{"compound": "PdO2", "space_group": "P-3m1", "method": "LDA", "remark": "doubtful: it relaxed to a cell whose proportions differ from the given one's by over 8%", "bulk modulus B [GPa]": 86}
{"compound": "tetragonal AgAlS₂ (silver aluminum sulfide)", "space_group": "P-4m2", "system": "pressure: 0.5 GPa", "method": "BEEF-vdW", "V/N [Å3/atom]": 21.8, "expt.": "AgAlS2 (P3m1) at ambient pressure: volume = 18.14 Å³/atom (diffraction)"}
{"compound": "Pd5PtAg2", "space_group": "P2/m", "method": "optB86b-vdW", "near-Fermi-level density of states (DOS, window half-width ≈ 0.2 eV) [states/eV per atom]": 1.466}
{"compound": "cubic BaSiF₆ (barium hexafluorosilicate)", "space_group": "Fm-3m", "method": "HSE06", "computed E_g (direct) [eV]": 9.179}
{"compound": "tetragonal RbCdAs", "space_group": "P4/nmm", "system": "same cell size and shape as KCdAs", "method": "PBEsol+D3", "computed E_g (direct) [eV]": 0.399}
{"compound": "LiMgBi", "space_group": "P63mc", "method": "HLE16", "electron effective mass m* [m_0]": 0.05}
{"compound": "trigonal NaLiZnS₂", "space_group": "P3m1", "method": "r2SCAN", "V/N [Å3/atom]": 18.1}
{"compound": "hexagonal La₂CuZnSi₂", "space_group": "P-6m2", "method": "PBEsol", "ν_VRH": 0.268, "v_L (polycrystal) [km/s]": 4.932, "polycrystalline shear wave velocity [km/s]": 2.779, "elastic Debye temperature θ_D [K]": 332.2}
{"compound": "alpha-titanium tribromide", "method": "rVV10", "V/N [Å3/atom]": 27.3, "expt.": "volume = 28.21 Å³/atom (diffraction)"}
{"compound": "Ga3NAs2", "space_group": "P3m1", "system": "at 6 GPa", "method": "LDA", "V/N [Å3/atom]": 17.2}
{"compound": "hexagonal ordered Ti₂Ge₀.₅Si₀.₅C", "space_group": "P-6m2", "method": "mBEEF", "remark": "doubtful: it includes the strain energy of another functional's geometry", "heat of formation [eV/atom]": -0.85}
{"compound": "tetragonal MgPt₂Ga", "space_group": "I4/mmm", "method": "HSE06", "heat of formation [eV/atom]": -0.91}
{"compound": "monoclinic In₃AlNAs₃", "space_group": "Cm", "method": "MACE-MPA-0 (machine-learned potential)", "remark": "without LO-TO splitting", "highest phonon wavenumber at q = 0 (without LO–TO splitting) [cm-1]": 571}
{"compound": "wolframite-type gallium tantalate", "space_group": "P2/c", "system": "(001) plane strained biaxially by -2.4%", "method": "HSE06", "remark": "without LO-TO splitting", "highest phonon wavenumber at q = 0 (without LO–TO splitting) [cm-1]": 884}
{"compound": "hexagonal YRuGa", "space_group": "P-62m", "method": "LDA", "near-Fermi-level density of states (DOS, window half-width ≈ 0.2 eV) [states/eV per atom]": 0.759}
{"compound": "monoclinic Pd₂GaAl₂", "space_group": "C2/m", "method": "r2SCAN", "lattice parameter a [angstrom]": 7.306, "b lattice parameter [angstrom]": 4.220, "c-axis lattice parameter [angstrom]": 5.182, "density [g/cm^3]": 6.995, "⟨d_NN⟩ [angstrom]": 2.526, "avg. distance from Ga to its 6 NNs [angstrom]": 2.574}
{"compound": "HfPtAl", "space_group": "P63/mmc", "method": "SevenNet-0 (machine-learned potential)", "bulk modulus B [GPa]": 158}
{"compound": "PtNiTe4", "space_group": "P2/m", "method": "HSE06+D3(BJ)", "near-Fermi-level density of states (DOS, window half-width ≈ 0.4 eV) [states/eV per atom]": 0.366}
{"compound": "tetragonal Zr₅Mo₂", "space_group": "I4/mmm", "method": "HSE06", "frequency of the lowest Γ-point optical mode (negative values denote imaginary frequencies) [cm-1]": -42.43}
{"compound": "trigonal In₃AlN₃P", "space_group": "P3m1", "method": "HSE06", "heat of formation [eV/atom]": -0.13}
{"compound": "monoclinic Li₂HgSiS₃Se", "space_group": "Cm", "method": "HSE06", "frequency of the lowest Γ-point optical mode (negative values denote imaginary frequencies) [cm-1]": 51.09}
{"compound": "monoclinic Li₂Ba₂ZrSe₅", "space_group": "C2/m", "method": "r2SCAN", "direction-averaged hole mass m_h (harmonic mean) [m_0]": 0.554, "highest zone-center phonon frequency of the computed cell [cm-1]": 403.7}
{"compound": "Gd3CsNa2S6", "space_group": "C2/m", "method": "AM05+U", "magnetic moment per atom [μB/atom]": 1.75}
{"compound": "trigonal RuAl₅", "space_group": "P-3m1", "method": "PBEsol+DMFT", "highest long-lived on-site d-electron moment in the paramagnetic (PM) phase [μ_B]": 0.085, "largest instantaneous d-shell magnetic moment [μ_B]": 1.442, "QP mass enhancement": 1.074}